Simulation summary

Formula; Symmetry; System; Theory; Remark; Computed band gap [eV]; observed
lanthanum scandate; P3m1; at a pressure of 16 GPa; AM05; -; 3.71; LaScO3 (Pnma) at ambient pressure: band gap 6.0 eV (onset of optical conductivity)
Ti8CN3; P2/m; under uniaxial strain of +3% in the [010] direction; DFT-PBEsol; -; 0.00; -
Ta4Nb3C7; R3m; -2% biaxial strain in the (0001) plane; DFT-PBEsol; -; 0.00; -
Cd6Se5Te; R3; -; GLLB-SC; -; 1.50; -
cadmium iodide; -; free-standing 2D crystal, -0.8% in-plane biaxial strain; DFT-HSE06; -; 3.47; -
HfTa3C2N2; P3m1; under uniaxial strain of -1.6% in the [0001] direction; RPBE; -; 0.00; -
HfTiGe2Si2; C2; +1.6% uniaxial strain along [001]; DFT-r2SCAN; -; 0.00; -
SnSiS2Se2; C2; biaxial ε_∥ = +1.5%, (001) plane; HSE06@PBE; -; 2.58; -
Mn2ZnTe3; P-3m1; [0001] axis strained by -1.5%, remaining dimensions unchanged; DFT-PBE; -; 0.00; -
LiAgH2; Pmn21; -; HSE06@PBE; -; 2.63; -
CoCdSi2As2; R3m; -; AM05; -; 0.00; -
Ga2AlAs3; Imm2; [010] axis strained by +3%, remaining dimensions unchanged; B3LYP; -; 1.72; -
Be5Zn; P6/mmm; -; DFT-r2SCAN; -; 0.00; -
InGa3P2As2; Pmm2; biaxial ε_∥ = +1%, (001) plane; DFT-PBEsol; -; 0.54; -
GaAlSb2; Cm; biaxial ε_∥ = +1.6%, (001) plane; DFT-r2SCAN; -; 0.53; -
Ti2Si3C5; P3m1; +2.4% uniaxial strain along [1-100], other dimensions held; DFT (LDA); -; 0.96; -
W3MoS8; Imm2; +2% uniaxial strain along [100], other dimensions held; PBE+D3(BJ); -; 0.84; Mo0.25W0.75S2 (alloy, P63/mmc): optical gap 1.9 eV (1 layer, reflectance contrast at room temperature)
B2NP; R3m; biaxial ε_∥ = +0.75%, (0001) plane; HSE06@PBE; -; 1.27; -
ε-iron monosilicide; P213; [111] axis strained by -4.5%, remaining dimensions unchanged; HSEsol; doubtful: the step to a band edge, which was taken from another method's bands, may not hold here; 1.21; unstrained FeSi (B20, P213): band gap 0.06 eV (approximate value)
WMoSe4; P-6m2; -; GFN1-xTB (tight binding); doubtful: it relaxed to a cell whose proportions differ from the given one's by over 8%; 1.10; Mo0.5W0.5Se2 (monolayer, P63/mmc): optical gap 1.57 eV (monolayer, 300 K, photoluminescence)
NaAgBr2; P3m1; -; HSE06@PBE; -; 3.02; -
HfZrMo4; F-43m; at a pressure of 5 GPa; r2SCAN+D3(BJ)-ATM+SOC; -; 0.00; -
KLaSn2O6; P4/mmm; -; HSE06@PBE; -; 3.18; -
thallium hexafluoroarsenate; R-3; -; r2SCAN+rVV10+SOC; -; 5.12; -
Hf4Ti2C3N3; Pm; [001]–[010] shear strain: +2.25%; DFT-PBE; -; 0.00; -
Pb2SnSe4; Ama2; -; PBE0@PBE; -; 2.60; -
Ta3NbCN3; Cm; at a pressure of 6 GPa; SCAN; -; 0.00; -
ZnSn2O5; Cmcm; -; revTPSS; -; 0.89; -
TiMo3N2; Imm2; [010]–[100] shear strain: +2.25%; DFT-r2SCAN; -; 0.00; -
Sr2HgGa2O6; R-3m; keeping the Ba2HgGa2O6 lattice; HSE06@PBE; -; 2.06; -
Al3InP4; P-43m; under uniaxial strain of +1% in the [001] direction; B3LYP; -; 3.01; -
La2PbTiO6; R-3; -; r2SCANh; -; 3.20; -